DFT results

r²SCAN run on cubic BaFeO3 (space group Pm-3m), +2.4% uniaxial strain along [001], other dimensions held finished: net magnetization = 0.80 Bohr magnetons per atom [measured: unstrained BaFeO3 (cubic perovskite, Pm-3m): saturation moment per atom = 0.7 μB (powder, in a saturating field, magnetisation)]
AM05 run on Ni3In (space group P63/mmc) finished: net magnetization = 0.13 Bohr magnetons per atom
HSE run on BaCuMnSe3 (space group P2_1/m) finished: net magnetization = 0.67 Bohr magnetons per atom
optB88-vdW run on Nb3Mn5Co3Zn (space group P3m1), +1.5% uniaxial strain along [0001] finished: net magnetization = 0.08 Bohr magnetons per atom
r²SCAN run on Sr3Cu2Fe2O5S2 (space group I4/mmm), -1% biaxial strain in the (001) plane finished: net magnetization = 0.67 Bohr magnetons per atom
GGA-PBEsol run on Sc3Fe2RuSi3 (space group Amm2), under biaxial strain of -3.6% in the (001) plane finished: net magnetization = 0.04 Bohr magnetons per atom
HSE06+D3(BJ) run on VSn3Se8 (space group P-3m1), under biaxial strain of -2.25% in the (0001) plane finished: net magnetization = 0.08 Bohr magnetons per atom
GGA-PBEsol run on BaMoAsO6 (space group P-31c) finished: net magnetization = 0.02 Bohr magnetons per atom
PBEsol+SOC run on FeNi9Zn2 (space group P4/mmm), external pressure of 7.5 GPa finished: net magnetization = 0.51 Bohr magnetons per atom
AM05 run on L10 CoPt (space group P4/mmm), spins parallel finished: net magnetization = 1.14 Bohr magnetons per atom [measured: CoPt (P4/mmm): net moment = 1.2 μB/atom]
PBEsol+SOC run on Co3Al4 (space group I4/mmm), +1.5% biaxial strain in the (001) plane finished: net magnetization = 0.34 Bohr magnetons per atom
GGA-PBEsol run on Pd4Mn5 (space group Immm) (remark: not the ground state) finished: net magnetization = 2.16 Bohr magnetons per atom
MS1 run on CsNiO2 (space group Cmcm), ferromagnetic finished: net magnetization = 0.25 Bohr magnetons per atom
GGA-PBEsol run on Co2Pt (space group P-3m1) finished: net magnetization = 1.23 Bohr magnetons per atom
AM05+SOC run on Pt4NiCd (space group P4/mmm) (remark: doubtful) finished: net magnetization = 0.20 Bohr magnetons per atom
SCAN run on RbFeO6I (space group P312), external pressure of 5 GPa finished: net magnetization = 0.22 Bohr magnetons per atom
r²SCAN run on NdAuAl (space group P-62m) finished: net magnetization = 1.14 Bohr magnetons per atom
GGA-PBEsol run on CrHfF6 (space group I4/mmm), alternating spin-up and spin-down (001) planes finished: net magnetization = 0.00 Bohr magnetons per atom
PBEsol+SOC run on TiMnCoGa (space group F-43m), under biaxial strain of -2.4% in the (001) plane finished: net magnetization = 0.23 Bohr magnetons per atom
GGA-PBEsol run on CrMn2Pd (space group Fm-3m) (remark: doubtful) finished: net magnetization = 1.18 Bohr magnetons per atom
DFT-LDA run on Fe3CoPdMn (space group P3m1) finished: net magnetization = 1.63 Bohr magnetons per atom
OFR2 run on Ag2ReF6 (space group P-3m1) finished: net magnetization = 0.33 Bohr magnetons per atom
GGA-PBEsol run on Mn2O3 (space group R-3), under biaxial strain of -1% in the (0001) plane finished: net magnetization = 1.53 Bohr magnetons per atom
r²SCAN run on UAl2 (space group Fd-3m), +0.8% uniaxial deformation along [001] finished: net magnetization = 1.00 Bohr magnetons per atom
GGA-PBEsol run on Fe4CoPd2Ni (space group I4/mmm), +2.4% biaxial strain parallel to (001), zero out-of-plane strain finished: net magnetization = 1.75 Bohr magnetons per atom
GGA-PBEsol run on CoFe8Ni3 (space group P2/m) finished: net magnetization = 2.05 Bohr magnetons per atom
rev-vdW-DF2 run on PtNiF2 (space group R-3m), +3.6% biaxial strain in the (0001) plane, other dimensions held finished: net magnetization = 0.52 Bohr magnetons per atom
HISS run on K2CuC2O6 (space group Fdd2), external pressure of 3 GPa finished: net magnetization = 0.09 Bohr magnetons per atom
r2SCAN+SOC run on Fe2GaC (space group P6_3/mmc) (remark: not the ground state) finished: net magnetization = 0.75 Bohr magnetons per atom
GGA-PBEsol run on ScMnGe (space group P4/nmm) finished: net magnetization = 0.71 Bohr magnetons per atom
r2SCAN+rVV10 run on YbMn2Ge2 (space group I4/mmm), under biaxial strain of +1.6% in the (001) plane (remark: not the ground state; 4f moments left out) finished: net magnetization = 1.54 Bohr magnetons per atom
r²SCAN run on Ir3Fe (space group Cmcm) finished: net magnetization = 0.00 Bohr magnetons per atom